platinum digermanide (space group P1̄, #2), V_Pt×, 36 atoms/cell
functional: HSE06
D(E) averaged from about 0.4 eV below to about 0.4 eV above EF: 0.340 states/eV per atom

Cu8 Ga6 Ni1 (space group R3̄, #148)
functional: PBEsol
bulk elastic modulus: 116 GPa

RuPt2Al4 (space group R-3m), Ag substituting for Pt, 1 in 8
functional: r2SCAN
remark: doubtful
D(E) averaged from about 0.4 eV below to about 0.4 eV above EF: 0.211 states/eV per atom

ordered ScTe₀.₅S₀.₅ (space group P6₃/mmc, #194), V_Sc×, 32 atoms/cell
functional: HSE12s
D(E) averaged from about 0.4 eV below to about 0.4 eV above EF: 0.329 states/eV per atom

Al4 Cu2 Ir1 Ni1 (space group Cmm2, #35), V_Ni×, 32 atoms/cell
functional: MS-PBEl
D(E) averaged from about 0.4 eV below to about 0.4 eV above EF: 0.289 states/eV per atom

SrInGeH (space group P3m1)
functional: PBEsol
second-order elastic constant C44: 34.04 GPa
Poisson's ratio (Voigt–Reuss–Hill average): 0.207
vL (polycrystal): 4.079 km/s
S-wave velocity of the polycrystalline material: 2.479 km/s
Debye characteristic temperature from elastic data: 295.2 K

LaCu2GaSn (space group P4/nmm), neutral Ga-on-Sn antisite, 30-atom cell
functional: PBEsol
D(E) averaged from about 0.4 eV below to about 0.4 eV above EF: 0.476 states/eV per atom

Au1 N1 Sr2(110) surface (space group P2₁/m, #11), slab thickness = 8.9 Å
functional: PBEsol
conduction band minimum below the vacuum level: 2.1 eV

Nb2 Ni1 (space group I4/mcm, #140)
functional: HSE06
D(E) averaged from about 0.2 eV below to about 0.2 eV above EF: 0.867 states/eV per atom

Nb2 S6 V1 (space group P3̄1m, #162)
functional: TM
magnetic moment per atom: 0.2 μB per atom

monoclinic Cu₂SiS₃(010) surface, slab thickness = 5.5 Å
functional: HSE06
calculated lowest direct bandgap: 1.061 eV
experimental value: bulk Cu2SiS3 (Cc): band gap = 2.56 eV (powder)

Ta1 Zn3(0001) surface (space group P6₃/mmc, #194), slab thickness = 20.0 Å
functional: HSE06
remark: doubtful: it includes the strain energy of another functional's geometry
surface energy: 1.8 J/m²

Ag1 Pt1 Sr4 (space group P4/mmm, #123), Cd_Ag, 1 out of 4
functional: r2SCAN
substitution energy E_sub: 0.2 eV

As4 Ca2 Cu3 Mg1 (space group C222, #21), Co_Cu (4-fold site), 1 out of 9
functional: PET-OMat-S (machine-learned potential)
substitution energy E_sub: 0.7 eV

Ga2 Hf3 Ru4 Sc3 (space group I4/mmm, #139)
functional: HSE06
S-wave velocity of the polycrystalline material: 3.058 km/s
Debye characteristic temperature from elastic data: 391.4 K

Co7 Ge6 Hf4 (space group Im3̄m, #229)
functional: optB88-vdW
D(E) averaged from about 0.4 eV below to about 0.4 eV above EF: 0.522 states/eV per atom

Sb4Se3Te3, Sn substituting for Sb (site 1 of 4) in a sheet, 25% Sn
functional: WC
calculated largest eigenvalue gap in the neighborhood of the Fermi level: 0.451 eV
calculated energy separation between the highest filled and lowest empty states: 0.000 eV

Ga1 Ir2 La1 Ti1 (space group I4̄m2, #119)
functional: PET-OMat-S (machine-learned potential)
volume per atom: 20 Å^3/atom

Ag3 F2 S1 (space group Immm, #71)
functional: PBEsol
softest optical mode frequency at q = 0 (negative if unstable): 17.88 1/cm

Y4Sc3 (space group I4/mmm), (101) surface, 13.6 Å film
functional: HSE06
D(E) averaged from about 0.2 eV below to about 0.2 eV above EF: 1.267 states/eV per atom

Sr2TaNbO6 (space group Fm-3m)
functional: mBEEF
589 nm reflectivity: 57.87 %
RI at 589 nm: 0.268
Im(ñ) at 589 nm: 0.968
RI at 193 nm: 2.472
Im(ñ) at 193 nm: 0.953

Rh3 W1 (space group P6₃/mmc, #194), Ga_W, x_Ga = 25%
functional: LDA (VWN)
D(E) averaged from about 0.4 eV below to about 0.4 eV above EF: 0.775 states/eV per atom

rock salt scandium monosulphide, Mg_Sc, 1 out of 16
functional: LDA
D(E) averaged from about 0.4 eV below to about 0.4 eV above EF: 0.496 states/eV per atom

As3 Bi1 Ga4 (space group P4̄3m, #215)
functional: PBEsol+D3
ΔEf: -0.2 eV/atom